First-principles data

- CMoV (P3m1): r2SCAN density of states within about 0.2 eV of the Fermi level 0.471 states/eV per atom, mean Fermi velocity 4.852 10⁵ m/s, shear modulus (Hill average) 152.4 GPa, Young's modulus (Hill average) 382.4 GPa, elastic constant C11 511.6 GPa, elastic constant C12 120.4 GPa
- rock-salt calcium sulfide (Fm-3m): PBEsol volume 22.4 Å³/atom [measured: volume 23.03 Å³/atom (diffraction)]
- Si2TaTi (R-3m): r2SCAN elastic constant C13 121.8 GPa, elastic constant C33 174.1 GPa, elastic constant C44 98.07 GPa, Drude plasma energy (mean over directions) 4.555 eV, Drude plasma energy (in the basal plane) 4.647 eV, Drude plasma energy (along c) 4.366 eV
- T2-MgAl2C2 (P-3m1), +2% uniaxial strain along [11-20], other dimensions held: PBEsol+D3(BJ) (remark: doubtful) hole mass (harmonic mean over directions) 0.629 m_e
- CuZr (P4/nmm): r2SCAN volume 17.3 Å³/atom
- KI (Fm-3m): PBE volume 46.4 Å³/atom [measured: volume 44.09 Å³/atom (diffraction)]
- fluorite-type PtAl2 (Fm-3m), +0.8% biaxial strain in the (110) plane: r2SCAN volume 17.3 Å³/atom [measured: unstrained PtAl2 (Fm-3m): volume 17.20 Å³/atom (diffraction)]
- KSbZn (P-6m2), +1.5% biaxial strain in the (0001) plane: PBE0 theoretical smallest direct gap 1.983 eV
- AlB2-type TiB2 (P6/mmm), +1% biaxial strain in the (0001) plane: PET-OMat-S (machine-learned potential) volume 8.7 Å³/atom [measured: unstrained TiB2 (P6/mmm): volume 8.59 Å³/atom (diffraction)]
- AlGa2N4Sc (P-4m2): PBEsol volume 11.8 Å³/atom
- bcc sodium, at 2 GPa: r2SCAN density of states within about 0.2 eV of the Fermi level 0.401 states/eV per atom, mean Fermi velocity 11.59 10⁵ m/s, Drude plasma energy (mean over directions) 6.651 eV, resistivity times mean free path, ρλ (mean over directions) 12.57 10⁻¹⁶ Ω m² [measured: Na (bcc, Im-3m) at ambient pressure: plasma energy 5.71 eV (optical)]
- InAl2PAs2 (I-4m2): LDA bulk modulus 74 GPa